Simulation summary

Ag(IO3)2 (space group P21)
functional: r²SCAN+rVV10
mean atomic volume: 14.7 Å³/atom

α-P4S4 (space group C2/c)
functional: r²SCAN+D4
mean atomic volume: 23.4 Å³/atom
expt.: volume = 23.57 Å³/atom (diffraction)